Task: estimate the r2SCAN meta-GGA result for a Pr2NdSi2(310) slab in P4/mbm.
Answer: surface energy per unit area 1.08 J m⁻²

Task: estimate the a hybrid's calculation of manganese's light (HSE06 ΔSCF on r²SCAN+U's structure, scaled to measurement) result for double perovskite Sr2CaTeO6.
Answer: Mn²⁺ photoluminescence (PL) energy 2.266 eV

Task: estimate the r2SCAN meta-GGA result for NbRu3 in P63/mmc.
Answer: crystallographic density Dx 11.32 g/cm3, cohesive energy (E_coh) 6.47 eV/atom and total DOS at the Fermi energy 1.391 per eV per atom

Q: What does band alignment in G0W0 (on r²SCAN's bands) give for a (0001) slab of boron subarsenide (B6As) (remark: a learned potential puts a cut that couldn't be used 0.38 J/m² lower)?
A: The G0W0 ionization potential is 7.35 eV and the G0W0 electron affinity is 3.78 eV.

Q: What does r2SCAN meta-GGA give for Fe2Co2Ge in R-3m?
A: The crystallographic density Dx is 8.63 g/cm3, the energy relative to competing phases is 55 meV/atom, the cohesive energy (E_coh) is 4.65 eV/atom and the total DOS at the Fermi energy is 0.44 per eV per atom.

Task: estimate the r2SCAN meta-GGA result for MnRh6In5 in Cmmm.
Answer: majority-minus-minority spin polarisation of the current 0.00 %, lowest plasma frequency ωp along any direction 2.28 eV, ωp (maximum over directions) 4.15 eV, electron mean free path–resistivity product λρ_0 30.8 10⁻¹⁶ Ω m², minimum ρλ over the transport axes 19.6 10⁻¹⁶ Ω m² and ρλ figure of merit along the least favorable axis 48.3 10⁻¹⁶ Ω m²

Q: What does r²SCAN, against HSE06's band edges give for Ag substituting for Cd in ordered Cd0.8Zn0.2S in R3m?
A: The energy of the defect's acceptor level (E_VBM = 0) is 0.92 eV, the deepest defect energy level (above the VBM or below the CBM, whichever is closer) is 0.92 eV, the defect emission peak energy is 1.01 eV and the classical carrier capture barrier ΔEb is 0.99 eV.

Task: estimate the r²SCAN+rVV10 result for a NaCdBi(010) slab in Pnma.
Answer: surface energy per unit area 0.48 J m⁻²

Q: What does derived from HSE06, and from the study of doping limits (r²SCAN, against HSE06's band edges) give for n = 2 Ruddlesden–Popper Sr3Ti2O7?
A: The Fermi energy range ΔEF between the two doping limits is 3.48 eV.

Task: estimate the r2SCAN meta-GGA result for Mn2Co in Imma.
Answer: K0 123 GPa

Q: What does r2SCAN meta-GGA give for La4ZrN4 in P-3m1 (no spin)?
A: The K0 is 84 GPa.

Q: What does HSE06 hybrid DFT give for In36TcTe17Se18 in P3m1?
A: The calculated bandgap is 0.69 eV.

Q: What does r²SCAN+rVV10 give for Cu2BeSiS4 in I-4?
A: The volume per atom is 16.4 Å3/atom.

Q: What does r2SCAN meta-GGA give for the (20-1) surface of SrZnAl in C2/m?
A: The workfunction is 2.45 eV.

Q: What does an optimally tuned hybrid (PBE-based) give for BaSn3O4 in P-62c?
A: The optimally tuned short-range exact-exchange fraction is 37.2 % and the ⟨r²⟩ − ⟨r⟩² of the Wannier function used for tuning is 2.27 Å².

Task: estimate the r²SCAN+U result for TaVO5 in Pnma.
Answer: magnetic moment per atom 0.00 μB/atom

Task: estimate the HSE06 with independent particles, at long wavelengths result for zinc-blende indium monophosphide (wavelength: 1550).
Answer: long-wavelength refractive index (HSE06-IPA) 2.89 and HSE06 independent-particle birefringence in the long-wavelength limit 0.000
In the lab, it shows a refractive index of 3.45 (zincblende, 298 K).

Task: estimate the r2SCAN meta-GGA result for LiFeP in P4/nmm.
Answer: magnetic moment per atom 0.00 μB/atom

Task: estimate the an estimate of Ce³⁺'s light (PBEsol ΔSCF and a learned potential's force constants) result for BaLaAlO4 in P212121.
Answer: predicted Stokes shift ΔS of the Ce³⁺ activator 0.27 eV and estimated spectral width of each of the two luminescence bands of trivalent cerium at room temperature 211 meV

Q: What does r²SCAN+rVV10 give for BaIrGa3 in I4mm?
A: The crystallographic density Dx is 8.39 g/cm3, the energy relative to competing phases is 88 meV/atom, the cohesive energy (E_coh) is 4.29 eV/atom and the total DOS at the Fermi energy is 0.53 per eV per atom.

Task: estimate the r²SCAN+rVV10 result for a neutral vacant Hg site in Hg4BeSe5 in I-4 (Hg-rich regime).
Answer: formation energy 1.73 eV

Q: What does r²SCAN+rVV10 give for an Ag3BiTe4(40-1) slab in C2/m?
A: The surface energy per unit area is 0.40 J m⁻².

Q: What does r²SCAN+rVV10 give for Pt2CdSb in Pbcm?
A: The volume per atom is 20.1 Å3/atom.

Task: estimate the r2SCAN meta-GGA result for BaSrLuBiO6 in Pc.
Answer: electronic contribution to the dielectric constant from r2SCAN 4.51

Q: What does r2SCAN meta-GGA give for an olivine-type Mg2GeS4(100) slab?
A: The surface energy per unit area is 0.47 J m⁻².

Q: What does r2SCAN meta-GGA give for a Sc3TeSe(100) slab in P21/m?
A: The surface energy per unit area is 0.77 J m⁻².

Task: estimate the r2SCAN meta-GGA result for a Ta3Al(110) slab in Cmcm.
Answer: Ead of H using r²SCAN -0.88 eV

Task: estimate the r²SCAN+rVV10 result for MgCdS2 in I-42d.
Answer: modulus of elasticity in shear 18 GPa and Young's modulus 50 GPa

Task: estimate the r2SCAN meta-GGA result for Mg16Pt48B8O in Imm2 (non-spin-polarized).
Answer: calculated bandgap 0.00 eV

Task: estimate the r²SCAN+U result for Ca8La8Mn7Fe8TiO48 in P1.
Answer: volume per atom 11.4 Å3/atom

Task: estimate the r2SCAN meta-GGA result for ordered NiGe0.125Si0.875 in P-1 (remark: 22% if the elements aren't told apart).
Answer: dominant facet family's share of the equilibrium crystal shape (ECS) area 12.4 %

Task: estimate the r²SCAN, from the Fermi surface result for γ2-Mn5Al8 in R3m.
Answer: direction-averaged plasma frequency 1.61 eV